[BEEF-vdW] β-CdTeO3: volume = 16 Å3/atom [measured: volume 14.95 Å³/atom (293 K, diffraction)]
[r²SCAN+rVV10] LiSrBO3 [P21/c, no. 14]: volume = 11 Å3/atom [measured: volume 11.64 Å³/atom (diffraction)]
[BEEF-vdW] CsSCN [Pnma, no. 62]: elastic stiffness c33 = 20.0 GPa, elastic stiffness c44 = 1.8 GPa, elastic stiffness c66 = 2.7 GPa
[MS2] diamond (C): computed direct band gap = 6.68 eV [measured: smallest direct gap 7.3 eV (ultraviolet reflectance with Kramers-Kronig analysis)]